Li4(OH)3Br (P21/m): calculated and measured properties

### Volume
| source | value | notes |
|---|---|---|
| r2SCAN | 11.95 Å³/atom | calculated |
| HSE06 | 12.21 Å³/atom | calculated |
| PBEsol | 11.81 Å³/atom | calculated |
| SevenNet-0 (machine-learned potential) | 12.47 Å³/atom | calculated |
| MACE-MPA-0 (machine-learned potential) | 12.94 Å³/atom | calculated |
| PBE | 12.37 Å³/atom | calculated |
| PW91 | 12.48 Å³/atom | calculated |
| expt. | 12.19 Å³/atom | diffraction |